Simulation summary

[LDA] rhombohedral graphite (C) (R-3m): volume = 8.6 Å³/atom; vs observed: volume 8.74 Å³/atom (diffraction)
[r2SCAN] MgZnCd2O4 (Cmc21): volume = 14.0 Å³/atom
[GFN1-xTB (tight binding)] GaAl3P4 (P-43m, No. 215): volume = 21.7 Å³/atom
[PBE] α-MoSi2 (I4/mmm): volume = 13.6 Å³/atom; vs observed: volume 13.42 Å³/atom (diffraction)
[PBEsol] 2H-gold: volume = 17.1 Å³/atom; vs observed: volume 17.77 Å³/atom (diffraction)
[EAM (force field)] Mo6W (R-3, No. 148): volume = 15.7 Å³/atom
[PBE] AlMn2Nb (Fm-3m, No. 225): volume = 13.5 Å³/atom
[PBE] GaScO3 (Pnma, No. 62): volume = 10.4 Å³/atom
[PET-OMat-S (machine-learned potential)] Co12MgLiP8 (P-6m2, No. 187): volume = 11.3 Å³/atom
[PBE+D3(BJ)] PtTiSTe3 (Pm, No. 6): volume = 23.3 Å³/atom
[PBE+D3(BJ)] α-vanadia: volume = 12.9 Å³/atom; vs observed: volume 12.65 Å³/atom (diffraction)
[r2SCAN] CdNa2Si (F-43m, No. 216): volume = 20.4 Å³/atom
[PBE] SnTiSi2O8 (Pm, No. 6): volume = 9.8 Å³/atom
[PBE] AgP2BiSe6 (P21): volume = 29.4 Å³/atom; vs observed: AgP2BiSe6 (R-3): volume 25.30 Å³/atom (293 K, diffraction)
[PBEsol] GaCuSTe (R3m, No. 160): volume = 22.4 Å³/atom
[LDA] Ga4In2PAs5 (Pm, No. 6): volume = 23.5 Å³/atom
[PET-OMat-S (machine-learned potential)] Zr4C3N (Pm-3m, No. 221): volume = 12.8 Å³/atom
[PBE] FeB-type hafnium monosilicide: volume = 17.2 Å³/atom; vs observed: volume 16.97 Å³/atom (diffraction)
[Tersoff (force field)] CSi2 (C2/m, No. 12): volume = 12.8 Å³/atom
[r2SCAN] ZnTe (F-43m): volume = 28.5 Å³/atom; vs observed: volume 28.22 Å³/atom (diffraction)
[PET-OMat-S (machine-learned potential)] W3Ge2Si4 (C2/m): volume = 14.3 Å³/atom
[PBEsol] Sn3Pt2 (P63/mmc, No. 194): volume = 21.4 Å³/atom; vs observed: volume 21.08 Å³/atom (diffraction)
[PBE+D3(BJ)+SOC] In8Te2Se3S3 (P3m1, No. 156): volume = 29.4 Å³/atom
[rev-vdW-DF2] GeSb2SeTe3 (R3m, No. 160): volume = 29.8 Å³/atom
[LDA] zinc-blende InSb (F-43m): volume = 34.0 Å³/atom; vs observed: volume 34.12 Å³/atom (diffraction)
[PBEsol] Zr2GeSiO8 (I-4, No. 82): volume = 10.2 Å³/atom
[MACE-MPA-0 (machine-learned potential)] Sc6FeSb2 (P-62m): volume = 22.0 Å³/atom; vs observed: volume 21.81 Å³/atom (diffraction)
[PBE] galena (lead sulphide) (Fm-3m, No. 225): volume = 27.6 Å³/atom; vs observed: volume 25.98 Å³/atom (200 K, diffraction)
[PBE] In2PSb (P3m1, No. 156): volume = 31.3 Å³/atom
[PBE] zinc-blende GaP (F-43m): volume = 20.8 Å³/atom; vs observed: volume 20.24 Å³/atom (diffraction)
[LDA] In3Te4 (R-3m): volume = 29.6 Å³/atom
[PBEsol] TiSi3C4 (P-43m, No. 215): volume = 11.0 Å³/atom